Compound	Symmetry	System	Functional	Remark	Result	expt.
uranium copper phosphide UCu2P2	P-3m1, No. 164	-	LDA	-	D(E) averaged from about 0.2 eV below to about 0.2 eV above EF 1.040 states/eV per atom; spin polarization near the Fermi level 97.53 %; maximum atom-resolved spin moment 1.696 μ_B	ordered moment = 2 μB (for U)
Mg5Bi	P-62m	(10-10) surface, 9.6 Å film	AM05	doubtful	D(E) averaged from about 0.2 eV below to about 0.2 eV above EF 0.569 states/eV per atom	-
V-Mo compound V4Mo3	R-3m, No. 166	(0001)-oriented surface, thickness t = 12.4 Å	rMS-RPBEl	-	D(E) averaged from about 0.2 eV below to about 0.2 eV above EF 0.964 states/eV per atom	-
Ca-Mg-Al compound CaMgAl	P-62m, No. 189	(10-10)-oriented surface, thickness t = 6.8 Å	PBEsol	doubtful	D(E) averaged from about 0.2 eV below to about 0.2 eV above EF 0.857 states/eV per atom	-